[HSE06] CaMgS2 [Cmcm]: calculated direct gap Eg,dir = 4.068 eV
[BEEF-vdW] Ge4C [C2/m], (110) surface, 14.4 Å film (remark: doubtful: the gap is so narrow that the bands may be crossed or inverted): calculated direct gap Eg,dir = 0.222 eV
[HSE06] CdHg2Te3 [I-4m2], (100) surface, 9.2 Å film: calculated direct gap Eg,dir = 1.477 eV
[GW (G₀W₀@r2SCAN)] CaMgGe [Pnma], (100) facet, 14.8-Å-thick slab: calculated direct gap Eg,dir = 0.599 eV
[HISS] Ga5PAs2Sb2 [Cm], (010) facet, 8.2-Å-thick slab: calculated direct gap Eg,dir = 1.721 eV
[PBEsol] MgSnN2 [I-42d], (110) facet, 8.5-Å-thick slab: calculated direct gap Eg,dir = 0.706 eV; vs experiment: bulk MgSnN2 (alloy, Fm-3m): band gap 2.3 eV
[HSE12] LuNbO4 [C2/m]: calculated direct gap Eg,dir = 5.959 eV
[HSE06] InGaAl3Sb5 [Cm], (010) facet, 4.4-Å-thick slab: calculated direct gap Eg,dir = 1.934 eV
[r2SCAN] SrCaCu2As2 [P-3m1], (11-20) facet, 4.2-Å-thick slab: calculated direct gap Eg,dir = 1.202 eV
[HSE06] Cs3TaO4 [I-42m], (100) facet, 6.1-Å-thick slab: calculated direct gap Eg,dir = 3.962 eV
[HSEsol+SOC] CdF2 [P42/mnm], (110) surface, 14.5 Å film: calculated direct gap Eg,dir = 4.361 eV; vs experiment: bulk CdF2 (Fm-3m): smallest direct gap 8.4 eV
[vdW-DF2] Mg2Pb2SnS5 [R3m], (11-20) facet, 3.9-Å-thick slab: calculated direct gap Eg,dir = 2.346 eV